DFT results

[r2SCAN] CuGaMn, (11-20) film, ≈8 Å thick, Cu → Li substitution at the outermost Cu sites: total magnetic moment per atom = 1.21 μ_B/atom
[r2SCAN] PtIn2 [Fm-3m], Fe substituting for In, 1 in 16: density of states N(E) averaged over approximately EF ± 0.4 eV = 0.436 states/eV per atom, spin polarization ratio near the Fermi energy = -14.31 %, maximum local spin moment = 3.440 Bohr magnetons
[PBEsol] Ag5Cu3 [P-4m2, no. 115]: density of states N(E) averaged over approximately EF ± 0.4 eV = 0.287 states/eV per atom
[GAM] AlO5SrV [C2/c, no. 15], neutral vacancy on the oxygen sublattice (3-fold site), 32-atom simulation cell, with respect to the elemental phases (remark: doubtful: it includes the strain energy of another functional's geometry): formation enthalpy = 3.55 eV
[TM] AuFrSe [Cmcm, no. 63] (remark: doubtful: it includes the strain energy of another functional's geometry): ΔHf = -0.64 eV/atom
[HISS] Fe4Pd2Pt3 [Fmm2, no. 42] (remark: doubtful: the cells may differ in a second way, such as a distortion that only some of them made, so their differences needn't come from the stated change): maximum local spin moment = 3.439 Bohr magnetons
[GFN1-xTB (tight binding)] CSi6 [R3m, no. 160], neutral carbon-on-silicon antisite defect (site 5 of 12), 42 atoms per supercell: density of states N(E) averaged over approximately EF ± 0.4 eV = 0.097 states/eV per atom
[HSE06] O4WZn [P2/c, no. 13], platinum dopant on a zinc site, substituted fraction x = 1/4: calculated largest spacing between adjacent energy levels near the Fermi level = 1.622 eV, calculated electronic gap between occupied and empty levels = 0.383 eV
[r2SCAN] MgZn4Se4Te [Imm2]: volume per atom = 24.6 Å^3/atom
[HSE06] As4BrKO6 [P6/mmm, no. 191], neutral vacancy on the arsenic sublattice, 36 atoms per supercell (remark: doubtful: the run may have ended in a false, metastable or unconverged electronic or spin state): calculated electronic gap between occupied and empty levels = 0.898 eV, net spin magnetisation per cell = 3 Bohr magnetons
[BEEF-vdW] (110)-oriented GeNiRu2Si2 surface [P4/mmm, no. 123], slab thickness = 8.4 Å: work function Φ = 4.99 eV
[r2SCAN] CaMgSb [I4/mmm]: ΔHf = -0.87 eV/atom
[r2SCAN] ilmenite CdO3Sn, yttrium dopant on a tin site, substituted fraction x = 1/8: substitution energy E_sub = -2.31 eV
[HSE06] MoIr3Al2 [P4/mmm], (110) surface, 10.2 Å film (remark: doubtful: it includes the strain energy of another functional's geometry): surface energy per unit area = 2.81 J/m^2
[HISS] Pd4Ag [Immm], (001) surface, 13.8 Å film: work function Φ = 5.18 eV
[PET-OMat-S (machine-learned potential)] FeCo2Pt [P4mm]: ΔHf = -0.06 eV/atom
[r2SCAN50] ordered K0.5Li0.5TaO3 [R3, no. 146]: volume per atom = 12.0 Å^3/atom
[DD-PBE0] ordered Hg0.25Zn0.75S [Pmn21, no. 31], bismuth dopant on a sulfur site (site 2 of 3), substituted fraction x = 1/16: calculated largest spacing between adjacent energy levels near the Fermi level = 0.905 eV, calculated electronic gap between occupied and empty levels = 0.905 eV, net spin magnetisation per cell = 1 Bohr magnetons, maximum local spin moment = 0.292 Bohr magnetons
[rVV10] Nb3SeTe7W [Cm, no. 8], arsenic dopant on a selenium site, substituted fraction x = 1/4 (remark: doubtful: the cells may differ in a second way, such as a distortion that only some of them made, so their differences needn't come from the stated change): lattice constant a = 6.365 Å, unit-cell edge length b = 3.677 Å, unit-cell parameter c = 27.62 Å, change in average atomic volume = -0.416 %
[SG4] GePPd2Sr [I4mm, no. 107], neutral phosphorus-on-palladium antisite defect, 25 atoms per supercell: density of states N(E) averaged over approximately EF ± 0.4 eV = 0.412 states/eV per atom
[r2SCAN] CV3Zr3 [Fd-3m, no. 227], molybdenum dopant on a vanadium site (site 1 of 2), substituted fraction x = 1/12: lattice constant a = 12.23 Å, average bond length at the dopant site (6 nearest neighbors) = 2.610 Å, change in average atomic volume = 0.451 %
[PBEsol] CuOPU [P4/nmm, no. 129]: volume per atom = 13.9 Å^3/atom; vs experimental value: volume 14.70 Å³/atom (153 K, diffraction)
[DD-r2SCANH] BrCa2H3 [P-3m1, no. 164], neutral vacancy on the bromine sublattice, 54 atoms per supercell: calculated largest spacing between adjacent energy levels near the Fermi level = 1.886 eV, calculated electronic gap between occupied and empty levels = 1.886 eV, net spin magnetisation per cell = 1 Bohr magnetons, maximum local spin moment = 0.016 Bohr magnetons
[PBEsol+SOC] TiCo2Al [Imm2], (100) surface, 4.6 Å film: surface energy per unit area = 2.67 J/m^2